Computed values

Q: What does r2SCAN meta-GGA give for AcTc2Ru2Ge2 (actinium technetium ruthenium germanide) in Cmmm?
A: The V/N is 18 A^3/atom.

Task: estimate the r2SCAN meta-GGA result for LiY3SiSe6S in P63.
Answer: calculated density 4.96 g/cm³, decomposition energy (negative if stable) 21 meV per atom and atomisation energy per atom 4.77 eV/atom

Q: What does r2SCAN meta-GGA give for CaRe2O8 in I-4?
A: The V/N is 15 A^3/atom.

Task: estimate the r2SCAN meta-GGA result for ordered Ge0.75Si0.25 in I-42d.
Answer: magnetic moment 0.0 Bohr magnetons per atom

Q: What does r2SCAN meta-GGA give for PbNb2S4 (lead niobium sulfide) in R-3m?
A: The V/N is 21 A^3/atom.

Task: estimate the r2SCAN meta-GGA result for LiGe (lithium germanide) in P-6m2.
Answer: calculated density 4.08 g/cm³, atomisation energy per atom 2.86 eV/atom and D(EF) 0.314 per eV per atom
As measured, LiGe (I41/a) has a density of 3.75 g/cm³.

Task: estimate the r2SCAN+rVV10 result for wurtz-stannite Li2CdGeS4.
Answer: calculated direct band gap 2.83 eV
Measurements on Li2CdGeS4 (Pmn21) find a band gap of 3.15 eV.

Task: estimate the r2SCAN meta-GGA result for Zr2TaC3 in P-3m1.
Answer: magnetic moment 0.0 Bohr magnetons per atom